Within r²SCAN, VTi2Si2C5 [P3m1] (on the lattice of NbTi2Si2C5) is found to have a net spin moment of 0.09 μB per atom.
Within HSEsol, Ta3Co7MoAl [P3m1] is found to have a net spin moment of 1.15 μB per atom.
RuCo2Ni [Cm] was studied in LDA, where its net spin moment equals 0.53 μB per atom.
Within GGA-PBEsol, Co3Pd [P-6m2] (spins ferromagnetic) is found to have a net spin moment of 1.38 μB per atom.
Within LDA, Ag3Mn3VSe8 [R-3m] is found to have a net spin moment of 0.82 μB per atom.
VAu6Cu [P4/mmm] was studied in GGA-PBEsol, where its net spin moment equals 0.00 μB per atom.
Mo7Co [Im-3m] was studied in HSE, where its net spin moment equals 0.38 μB per atom.
EuRh2 [Fd-3m] was studied in PBEsol+SOC, where its net spin moment equals 2.09 μB per atom.
W2VSe4Te2 [P3m1] (-2% biaxial strain in the (0001) plane) was studied in r2SCAN+D3(BJ), where its net spin moment equals 0.11 μB per atom.
Within LAK, Fe3Pd5 [Cmmm] (spins ferromagnetic) is found to have a net spin moment of 1.44 μB per atom.
Within r²SCAN, VPd7 [Fm-3m] is found to have a net spin moment of 0.19 μB per atom.
Within GGA-PBEsol, FeAlPb [I4mm] (remark: doubtful: two programs disagree under PBEsol) is found to have a net spin moment of 0.43 μB per atom.
LuCo2In [Pmma] was studied in AM05, where its net spin moment equals 0.61 μB per atom.
Co3Al2Se6 [R3] was studied in GGA-PBEsol, where its net spin moment equals 0.43 μB per atom.
YTiH6 [Fm-3m] was studied in GGA-PBEsol, where its net spin moment equals 0.12 μB per atom.
Within mBEEF, BeMnS2 [I-42d] is found to have a net spin moment of 0.00 μB per atom.
Ru2Co11NiZn2 [I4/mmm] was studied in r²SCAN, where its net spin moment equals 1.44 μB per atom.
Within GGA-PBEsol, corundum-type V2O3 [R-3c] is found to have a net spin moment of 0.44 μB per atom.
Mn2AlAu [P4/mmm] was studied in LDA, where its net spin moment equals 1.29 μB per atom.
Within GGA-PBEsol, Cs2CuMnI5Cl [Fmm2] (spins up-up-down) is found to have a net spin moment of 0.13 μB per atom.
Within rev-vdW-DF2, Zr2V2SSe7 [P3m1] is found to have a net spin moment of 0.14 μB per atom.
Measurements on NiTiO3 (R-3) find a saturation moment per atom of 0.446 μB (in a saturating field, 1.5 K, pulsed-field magnetisation). Within r²SCAN, NiTiO3 [R32] (R32 order with 12% unlike pairs) is found to have a net spin moment of 0.40 μB per atom.
Within TM, YCr2AlO6 [R3] (R3 order with 50% unlike pairs) (remark: not the ground state) is found to have a net spin moment of 0.60 μB per atom.
Within GGA-PBEsol, 1T-VTe2 [P-3m1] (spins ferromagnetic) is found to have a net spin moment of 0.34 μB per atom.